Computed values

* Ge3Si (P-4m2), at 2 GPa: PBEsol theoretical E_gap 0.30 eV
* trigonal InAl3P3Bi (#156): PET-OMat-S (machine-learned potential) C44 27.26 GPa, Voigt-Reuss-Hill Poisson ratio ν_VRH 0.293, aggregate compressional wave velocity VP 4.850 km/s, transverse elastic wave velocity in the polycrystal 2.623 km/s, Debye temperature derived from elastic moduli 298.4 K
* orthorhombic La-Cu-In compound La4CuIn3 (#25), +0.5% uniaxial strain along [010]: PBEsol (remark: without LO-TO splitting) top zone-centre optical mode 170 1/cm
* cubic barium hafnium zirconium oxide Ba2HfZrO6 (#225), at 20 GPa: PET-OMat-S (machine-learned potential) atomic volume 13.5 A^3/atom
* Sn3NO4F3 (R3): SevenNet-0 (machine-learned potential) Hill shear modulus 6.72 GPa, Hill-averaged Young's modulus 17.12 GPa, C11 26.33 GPa, C12 10.65 GPa, C13 4.96 GPa, C33 21.49 GPa
* monoclinic PtCl3I (#12), -1.2% biaxial strain in the (001) plane: rVV10 minimum optical phonon frequency ω_min at the Γ point (imaginary modes negative) 58.94 1/cm
* hexagonal magnesium platinum tin germanide Mg4Pt2SnGe (#187): optB88-vdW theoretical E_gap 0.00 eV
* Cd2Zn3S3Te2 (R3m): revPBE0 theoretical minimum vertical band gap 1.363 eV
* orthorhombic MgZnSi2O6 (#23): optB86b-vdW+U (remark: doubtful: it includes the strain energy of another functional's geometry) mixing energy relative to ZnSiO3 and MgSiO3 in the Ibam structure -1.958 meV/atom
* orthorhombic iodine trifluoride (IF3) (#36), at 2 GPa: LDA atomic volume 14.6 A^3/atom
* tetragonal Au-Cu-In compound AuCu2In (#123): PBEsol (remark: doubtful) mean magnitude of the group velocity on the Fermi surface 11.14 10⁵ m/s
* monoclinic cadmium nitride CdN6 (#5), -1.2% uniaxial strain along [100]: r2SCAN a-axis length 13.77 angstrom, unit-cell parameter b 5.427 angstrom, c lattice constant 5.436 angstrom, mass per unit volume 3.282 g/cm^3, average nearest-neighbour interatomic distance 1.314 angstrom, d_min(N–first shell) 1.144 angstrom; vs expt.: unstrained CdN6 (Pbca): density 3.24 g/cm³
* trigonal TiMo3S6Te2 (#156), on the lattice of ZrMo3S6Te2: r2SCAN+D3(BJ) theoretical E_gap 0.00 eV
* Mg2SiO4 (Cmc21), at 15 GPa: rigid-ion Morse (force field) atomic volume 8.5 A^3/atom; vs expt.: Mg2SiO4 (Pnma) at ambient pressure: volume 10.37 Å³/atom (diffraction)
* β-HfMo2O8 (C2/c), +3% uniaxial strain along [100]: HSE06 theoretical minimum vertical band gap 4.558 eV, E(ε) − E(0) 3.418 meV/atom, axial stress under uniaxial loading (tensile positive) 2.800 GPa
* TaNbAsP (Pc), +1.5% biaxial strain in the (010) plane, other dimensions held: SOGGA minimum optical phonon frequency ω_min at the Γ point (imaginary modes negative) 114.4 1/cm
* trigonal WTiS2Se2 (#156): r2SCAN (remark: doubtful: it includes the strain energy of another functional's geometry) formation energy per atom -1.00 eV atom⁻¹
* tetragonal W-Ru-Al-Ga compound W2Ru6Al3Ga (#107): PET-MAD-S 1.6 (machine-learned potential) bulk modulus 218 GPa
* Nb2SeS3 (Cm): r2SCAN+D3(BJ)-ATM mean density of states in a window of roughly ±0.4 eV centred on EF 0.617 states/eV per atom
* CdHgIn2F10 (P-1): PBEsol atomic volume 16.0 A^3/atom
* tetragonal Cs2TeI4 (#139): HSE06 (remark: without LO-TO splitting) top zone-centre optical mode 126 1/cm
* tetragonal Pt-Pd-Zn-Hg compound Pt8Pd2ZnHg (#139): HSE06 atomic volume 15.3 A^3/atom
* orthorhombic indium vanadate: HSE06 largest O–ligand distance in the first coordination shell 1.766 angstrom
* wolframite-type scandium tantalate, -1% uniaxial strain along [010]: PET-OMat-S (machine-learned potential) atomic volume 11.9 A^3/atom
* tetragonal francium rubidium tantalum oxide FrRb2TaO4 (#121), +2% biaxial strain in the (001) plane: r2SCAN+D3(BJ)-ATM E(ε) − E(0) 3.017 meV/atom, average in-plane stress (tensile positive) 1.040 GPa
* MoMn2Al (Fm-3m), -1.5% biaxial strain in the (001) plane: r2SCAN (remark: doubtful) atomic volume 14.3 A^3/atom
* rhombohedral cadmium oxide (CdO) (#160): CAM-B3LYP theoretical E_gap 3.94 eV; vs expt.: CdO (Fm-3m): optical gap 2.1 eV (mostly optical data, may exceed electronic gap)
* monoclinic SiSn (#8), at 1.5 GPa: GFN1-xTB (tight binding) (remark: doubtful: this method may have relaxed the cell to another structure than the given one) atomic volume 25.6 A^3/atom
* cubic Li-Ti-Rh-Pb compound LiTiRhPb (#216): AM05 Voigt-Reuss-Hill Poisson ratio ν_VRH 0.334, aggregate compressional wave velocity VP 4.448 km/s, transverse elastic wave velocity in the polycrystal 2.220 km/s, Debye temperature derived from elastic moduli 294.3 K
* tetragonal francium cadmium hydride Fr2CdH4 (#139): PET-MAD-S 1.6+D3(BJ) (machine-learned potential) (remark: doubtful: it relaxed to a cell whose proportions differ from the given one's by over 8%; without LO-TO splitting) top zone-centre optical mode 1184 1/cm
* tetragonal CuGa3P2S2 (#115): PET-OMat-S (machine-learned potential) atomic volume 20.0 A^3/atom
* monoclinic TlAsF4 (#5): WC formation energy per atom -2.00 eV atom⁻¹